First-principles data

Ag2 O4 Si1 Zn1 (space group I-42m) | r2SCAN+D3(BJ)-ATM | V/N 13 Å³/atom; vs measured: Ag2 O4 Si1 Zn1 (Pc): volume 12.98 Å³/atom (diffraction)
Cd1 Sn1 Sr1 Zn2 (space group Imm2) | r2SCAN | V/N 24 Å³/atom
Na1 O1 (space group P4_2/mnm) | r2SCAN | V/N 14 Å³/atom; vs measured: Na1 O1 (P-62m): volume 12.48 Å³/atom (diffraction)
NiAs-type NbS (space group P63/mmc), -3% biaxial strain in the (10-10) plane | HISS | V/N 15 Å³/atom; vs measured: unstrained NbS (P63/mmc): volume 15.42 Å³/atom (diffraction)
delafossite AgAlO2 (space group R-3m), at 6 GPa | r2SCAN | V/N 11 Å³/atom; vs measured: AgAlO2 (P63/mmc) at ambient pressure: volume 11.09 Å³/atom (diffraction)
Co1 Ru1 Y4 (space group I422) | MACE-MPA-0 (machine-learned potential) | V/N 24 Å³/atom
monoclinic ZrO2 (space group P21/c) | PBEsol | V/N 12 Å³/atom; vs measured: volume 11.73 Å³/atom (298 K, diffraction)
Ba2 Be1 N2 (space group I4/mmm), uniaxial [100] strain of -0.75% | mBEEF | V/N 20 Å³/atom
Ba1 K1 Na1 Sn1 (space group F-43m) | PET-MAD-S 1.6 (machine-learned potential) | V/N 35 Å³/atom
B2AsP (space group P-4m2), 2 + 2 superlattice | GFN1-xTB (tight binding) | V/N 13 Å³/atom
P1 Pd1 Y1 (space group F-43m) | TM | V/N 20 Å³/atom
Co2 In1 Ta1 (space group Fm-3m) | r2SCAN+rVV10 | V/N 14 Å³/atom
Mn (space group R-3m), at 10 GPa | r2SCAN-L | V/N 10 Å³/atom; vs measured: Mn (I-43m) at ambient pressure: volume 12.21 Å³/atom (298 K, diffraction)
As1 Bi3 K1 Rb3 Sr4 (space group I4mm) | optPBE-vdW | V/N 46 Å³/atom
Ca1 O6 V2 (space group C2/m) | MACE-MPA-0 (machine-learned potential) (remark: doubtful: it relaxed to a cell whose proportions differ from the given one's by over 8%) | V/N 16 Å³/atom
CaCu2SiAs (space group I4mm) | r2SCAN+rVV10 | V/N 17 Å³/atom